Calculated properties

C4H6Cl10Ge4 (P-1) by MS0 => CBM effective mass 1.96 m₀
PbH3BCl5NSi (P21/m) by LDA => CBM effective mass 1.96 m₀
V2MoO8 (C2) by PBEsol => CBM effective mass 0.80 m₀
BaSBr (Immm) by MS1 => CBM effective mass 0.91 m₀
Cd2Hg2Zn4SeS7 (Pm), +1.5% shear strain between [010] and [001] by PBEsol => CBM effective mass 0.09 m₀
Ag2GaBiGeO6 (C2) by PBEsol => CBM effective mass 1.16 m₀
Cs2H2Te (C2/c) by PBEsol => CBM effective mass 0.53 m₀
K4CuAgSbBi (Cm) by PBEsol => CBM effective mass 0.27 m₀
CsRbMg2Bi2 (P4mm) by r2SCAN => CBM effective mass 0.10 m₀
ScAgSe2 (P-3m1), +0.75% (10-10) biaxial strain by r2SCAN (remark: doubtful) => CBM effective mass 0.57 m₀
Cs2InBiI6 (R3) by HSE06 => CBM effective mass 0.20 m₀
Bi2O2Se (I4/mmm) by HSE06 => CBM effective mass 0.19 m₀ [experiment: electron mass 0.17 m_e (tetragonal anti-ThCr2Si2 type, single crystal, in the basal plane, Shubnikov-de Haas)]